Calculated properties

Crystal & Symmetry & Case & Theory & Remark & Volume [Å³/atom] & expt. \\
\hline
hexagonal LaGa₂ & P6/mmm & -1% uniaxial strain along [1-100] & PBEsol & - & 23.0 & unstrained LaGa2 (P6/mmm): volume 23.71 Å³/atom (diffraction) \\
rhombohedral MnGeN₂ & R3̄m & - & PBEsol & not the ground state & 10.4 & - \\
MnSn2TaO8 & Cmm2 & - & MACE-MPA-0 (machine-learned potential) & - & 12.2 & - \\
orthorhombic Cu₂SnS₂Te & Imm2 & - & HSE06 & - & 23.1 & - \\
Cu7Ag2 & P-31m & - & BEEF-vdW & - & 13.8 & - \\
orthorhombic Mg₂Zn₃O₅ & Imm2 & -1.5% biaxial strain in the (001) plane & MACE-MPA-0 (machine-learned potential) & - & 12.2 & - \\
monoclinic In₃PbBi & P2₁/m & - & HSE06 & - & 29.3 & - \\
tetragonal Ti₄Ir₂Co₄NiPtAl₄ & I4̄2m & +1% uniaxial strain along [001] & PBEsol & - & 13.0 & - \\
tetragonal Pd₄NiCuGa₂ & P4/mmm & - & PET-OMat-S (machine-learned potential) & - & 14.0 & - \\
SnC & R3m & - & PET-OMat-S (machine-learned potential) & - & 16.4 & - \\
Tl2HCl & P4/mmm & - & HSE06 & - & 29.7 & - \\
rhombohedral Ga₂CO & R3̄m & - & MACE-MPA-0 (machine-learned potential) & - & 11.6 & - \\